| crystal | symmetry | functional | result | measured |
|---|---|---|---|---|
| orthorhombic CO2 | Pbcn | LDA | arithmetic mean of the Voigt and Reuss shear moduli 4.53 GPa; Young's modulus (Voigt–Reuss–Hill average) 12.28 GPa; Poisson's ratio (Hill) 0.356 | CO2 (Pa-3): Poisson's ratio 0.26 (80 K); CO2 (solid, Pa-3): Young's modulus 13.12 GPa (80 K) |
| monoclinic Ag5Zn3 | P2/m | r²SCAN | mass per unit volume 9.534 g/cm³; average nearest-neighbor distance 2.690 Å; a 6.974 Å; unit-cell edge length b 2.946 Å; c 7.031 Å; conventional-cell β 117.5 deg | - |